L12 Pd3Sn (Pm-3m, no. 221)
functional: BEEF-vdW
formation energy: -0.49 eV per atom

BO2Rb (R-3c, no. 167)
functional: PET-MAD (a learned potential that was trained on r²SCAN), at its own relaxed structure and not DFT's
formation energy: -2.46 eV per atom
expt.: formation enthalpy -971 kJ/mol (298 K)

LiNO3 (R-3c)
functional: B3LYP
formation energy: -0.94 eV per atom
expt.: formation enthalpy -112 kcal/mol (298 K)

CGeV2 (P63/mmc, no. 194)
functional: LDA
formation energy: -0.59 eV per atom

Ru2Ge3 (P-4c2)
functional: r²SCANh
formation energy: -0.40 eV per atom

C14 Laves phase Cr2Ti
functional: optB86b-vdW
formation energy: -0.09 eV per atom

magnetoplumbite-type BaFe12O19
functional: PBE
formation energy: -1.38 eV per atom

Ba2Cu3NaS5 (C2/m, no. 12)
functional: r²SCAN0
formation energy: -1.32 eV per atom

C15 HfV2 (Fd-3m)
functional: revTPSS
formation energy: 0.04 eV per atom

BiPS4 (Ibca)
functional: revTPSS
formation energy: -0.34 eV per atom

CeO4P (P21/c, no. 14)
functional: PBE0
formation energy: -3.20 eV per atom
expt.: formation enthalpy -464.6 kcal/mol (monazite)

Tl2TeBr6 (P4/mnc)
functional: vdW-DF3-opt2
formation energy: -0.61 eV per atom

KS4SiYb (P21, no. 4)
functional: PBE+D3
formation energy: -1.33 eV per atom

full-Heusler AlMn2V
functional: LDA
formation energy: -0.26 eV per atom

Cr2O8Sr3 (R-3m, no. 166)
functional: BLYP
formation energy: -2.66 eV per atom

pyrochlore O7Ti2Y2 (Fd-3m, no. 227)
functional: PBEsol
formation energy: -3.43 eV per atom
expt.: formation enthalpy -3870 kJ/mol (powder, 298.15 K, oxide melt solution calorimetry)

CsYZnSe3 (Cmcm)
functional: revTPSS
formation energy: -1.49 eV per atom

spinel Cr2Se4Zn
functional: HSE06
formation energy: -0.90 eV per atom

alpha-CdSO4 (Pmn21)
functional: HSE06
formation energy: -1.44 eV per atom
expt.: formation enthalpy -926.17 kJ/mol (298 K)

BaF4Mg (Cmc21, no. 36)
functional: LDA
formation energy: -3.96 eV per atom

AuI3Rb (C2/m, no. 12)
functional: LAK
formation energy: -0.80 eV per atom

AsK3S11Ta2 (Cc, no. 9)
functional: r²SCAN, corrected for spin-orbit coupling
formation energy: -0.98 eV per atom

monazite O4PSm
functional: HSEsol
formation energy: -3.24 eV per atom
expt.: formation enthalpy -1966 kJ/mol (monazite, powder, 298.15 K, high temperature drop solution calorimetry)

IO7Sb5 (P21/c, no. 14)
functional: r²SCAN, corrected for spin-orbit coupling
formation energy: -1.29 eV per atom

hexagonal AlCe3
functional: revPBE+D3
formation energy: -0.10 eV per atom
expt.: formation enthalpy -108 kJ/mol (powder, 300 K, direct isoperibol calorimetry)

MoO7TeZn2 (P21, no. 4)
functional: r²SCAN
formation energy: -1.69 eV per atom

NiSnZr half-Heusler
functional: HSE06+D3
formation energy: -0.87 eV per atom

hematite (Fe2O3)
functional: optB88-vdW
formation energy: -1.52 eV per atom
expt.: formation enthalpy -824.2 kJ/mol, or -1.708 eV/atom

KV2O4(IO3)3 (Ima2)
functional: BEEF-vdW
formation energy: -1.18 eV per atom

Mg3Al2Si3O12 (Ia-3d)
functional: PBE0
formation energy: -2.98 eV per atom
expt.: formation enthalpy -6285 kJ/mol (pyrope, 298.15 K)

corundum-type Cr2O3
functional: HSE06
formation energy: -2.35 eV per atom
expt.: formation enthalpy -1139.7 kJ/mol (298 K)

alpha-AlF6Na3
functional: optB86b-vdW
formation energy: -3.27 eV per atom
expt.: formation enthalpy -3318 kJ/mol (cryolite, 298 K)